crystal; symmetry; system; theory; remark; result; experiment
PtSTe; #216; -; r2SCAN; -; volume 25.2 Å³ per atom; -
AuSn2; I4/mmm; -; PBEsol; doubtful: the k-mesh, or the interpolation on it, may be too coarse; "density of states within about 0.2 eV of the Fermi level 0.345 states/eV per atom; mean Fermi velocity 9.743 10⁵ m/s"; -
Sr₂Hg₄CdSn; #166; -; PET-OMAD-S (machine-learned potential); -; volume 25.4 Å³ per atom; -
RbAgIn₂Br₈; #2; under 4 GPa pressure; PBEsol; -; mean electron effective mass 0.34 electron masses; -
Ga₂NSb; #160; -; PBEsol; -; formation energy 0.14 eV per atom; -
ordered Ga₁.₅Al₀.₅O₃; #8; ε_[001] = +0.75%, uniaxial; HSE06@PBE; -; calculated smallest direct gap 4.279 eV; Ga1.5Al0.5O3 (alloy, monoclinic beta, C2/m): band gap = 5.15 eV (film, XPS energy loss onset)
MoTiN₂; #5; -; PBEsol; -; volume 9.6 Å³ per atom; -
AuNiSn2; P-3m1; on the lattice of PdNiSn2; PBE; -; "density of states within about 0.2 eV of the Fermi level 0.404 states/eV per atom; mean Fermi velocity 7.919 10⁵ m/s"; -
Ti₃VO₈; #8; ε_biax = -1.5% in the (001) plane; MACE-MPA-0 (machine-learned potential); -; "energy relative to the unstrained cell 4.492 meV/atom; mean in-plane stress, positive in tension -3.910 GPa"; -
IrCo₂Cu₂Al₁₀; #99; biaxially strained by +3% in the (001) plane, cell otherwise fixed; PET-OMAD-S (machine-learned potential); -; "energy relative to the unstrained cell 20.14 meV/atom; mean in-plane stress, positive in tension 6.511 GPa"; -
ordered Hf₀.₅Zr₀.₅N; #164; P3̄m1 ordering, 12% unlike pairs; PBE; -; formation energy -1.72 eV per atom; -
Ti₃Ta₅C₄; #156; ε_biax = -3% in the (0001) plane; PBE; -; volume 13.0 Å³ per atom; -
PtPdSi₂; #26; -; PBEsol+SOC; -; density of states within about 0.2 eV of the Fermi level 0.256 states/eV per atom; -
La2CdO4; I4/mmm; at 4 GPa; PBEsol; -; volume 14.8 Å³ per atom; -
ordered GeS₀.₂₅Se₀.₇₅; #2; -; rev-vdW-DF2; doubtful: the k-points may have missed a band edge, or a crossing of bands; hole mass (harmonic mean over directions) 2.204 m_e; -
2H-SiC; #186; ε_[0001] = +0.5%, uniaxial; GFN1-xTB (tight binding); -; calculated band gap 2.65 eV; unstrained SiC (2H, P63mc): band gap = 3.2 eV
ZrSn2N4; Pm; -; HSE06@PBE; -; calculated smallest direct gap 1.759 eV; -
LaNbC₂; #123; -; PBEsol; -; "density of states within about 0.2 eV of the Fermi level 0.226 states/eV per atom; mean Fermi velocity 4.489 10⁵ m/s"; -
cubic SrSnO₃; -; -; PBE; -; "Poisson's ratio (Hill average) 0.243; longitudinal speed of sound in a polycrystal 6.558 km/s; transverse speed of sound in a polycrystal 3.819 km/s; elastic Debye temperature 525.9 K"; -
GeSi3; Cm; +0.75% uniaxial strain along [100]; PBEsol; -; mean electron effective mass 0.27 electron masses; -
matlockite-type YOCl; -; [001]–[100] shear strain: +1.12%; PBE; without LO-TO splitting; highest zone-center phonon frequency 504 cm⁻¹; -
chalcopyrite ZnGeAs₂; #122; -; PBEsol; -; "shear modulus (Hill average) 39.95 GPa; Young's modulus (Hill average) 100.3 GPa; elastic constant C11 104.8 GPa; elastic constant C12 50.22 GPa; elastic constant C13 50.41 GPa"; -
Hf₃NbO₈; #121; -; PBE; doubtful; density of states within about 0.4 eV of the Fermi level 0.338 states/eV per atom; -
ordered AlSb₀.₅P₀.₅; #160; Pm ordering, 50% unlike pairs; PBEsol+D3(BJ); doubtful: it includes the strain energy of another functional's geometry; energy relative to the R3m order 0.011 meV/atom; -
ordered Cr₃Ga₀.₅Al₀.₅; #200; cell parameters taken from Mo₆GaAl; PBEsol; doubtful; "mean distance to the nearest neighbour 2.276 Å; mean distance from the Cr site to its 14 nearest neighbours 2.864 Å"; -
h-BN; #194; ε_biax = +3% in the (0001) plane; rev-vdW-DF2; doubtful; hole mass (harmonic mean over directions) 0.974 m_e; -
Li₂CdZnP₂; #160; ε_biax = -1% in the (0001) plane; HSE06@PBE; -; calculated band gap 1.84 eV; -
WTa₃O₈; #47; -; PBEsol; doubtful: it includes the strain energy of another functional's geometry; formation energy -2.43 eV per atom; -
YScO₃; #167; -; r2SCAN; -; "density 4.853 g/cm³; mean distance to the nearest neighbour 2.101 Å; lattice constant a 5.635 Å; lattice constant c 13.58 Å; mean distance from the Y site to its 3 nearest neighbours 2.184 Å"; YScO3 (perovskite, Pnma): density = 4.931 g/cm³ (from unit-cell volume)
ZnCd3S4; Cm; P1 order with 46% unlike pairs; PBEsol; -; energy relative to the Cm order -6.022 meV/atom; -
Rb₂O₆BrCl; #8; cell parameters taken from Cs₂O₆BrCl; PBEsol; doubtful; hole mass (harmonic mean over directions) 6.022 m_e; -
La₂MgTl; #225; -; PBEsol; -; lowest optical phonon at the zone centre (negative if imaginary) 77.95 cm⁻¹; -